{"formula": "CsSrBr₃ (cesium strontium bromide)", "sg": "P1", "xc": "PBE0@PBE", "calculated direct band gap [eV]": 6.263}
{"formula": "K4SnO4", "sg": "P-1", "xc": "HSE06@PBE", "calculated direct band gap [eV]": 3.963}
{"formula": "Mg3ZnO4", "sg": "P4/mmm", "case": "-1.2% uniaxial strain along [001]", "xc": "GLLB-SC", "calculated direct band gap [eV]": 5.417}
{"formula": "Ce3HfO8", "sg": "P4/mmm", "xc": "PBE", "calculated direct band gap [eV]": 1.858}
{"formula": "vacancy-ordered double perovskite Cs₂SnCl₆", "sg": "Fm3̄m", "case": "under biaxial strain of +2% in the (001) plane", "xc": "PBE0@PBE", "calculated direct band gap [eV]": 4.719, "lab value": "unstrained Cs2SnCl6 (Fm-3m): optical gap 4.66 eV (diffuse reflectance)"}
{"formula": "KMgYH₆ (potassium magnesium yttrium hydride)", "sg": "P3m1", "xc": "HSE06", "calculated direct band gap [eV]": 3.268}
{"formula": "thortveitite (Sc2Si2O7)", "sg": "C2/m", "xc": "HSE06", "calculated direct band gap [eV]": 6.629}
{"formula": "In₃Ag₅S₄ (indium silver sulfide)", "sg": "Cm", "xc": "r2SCAN", "remark": "doubtful: the gap is so narrow that the bands may be crossed or inverted", "calculated direct band gap [eV]": 0.101}
{"formula": "PbHgS2", "sg": "P3m1", "case": "on the lattice of PbHgSe2", "xc": "LDA", "calculated direct band gap [eV]": 0.478}
{"formula": "Ba₃PbHf₂O₉ (barium lead hafnium oxide)", "sg": "P4/mmm", "xc": "PBE+rVV10L", "calculated direct band gap [eV]": 1.050}
{"formula": "PbCdSe₂ (lead cadmium selenide)", "sg": "R3m", "case": "at a pressure of 1 GPa", "xc": "HSE06@PBE", "calculated direct band gap [eV]": 2.162}
{"formula": "AlN", "sg": "P-6m2", "xc": "GW (G₀W₀@PBEsol)", "calculated direct band gap [eV]": 3.076, "lab value": "AlN (F-43m): smallest direct gap 5.93 eV (film, spectroscopic ellipsometry)"}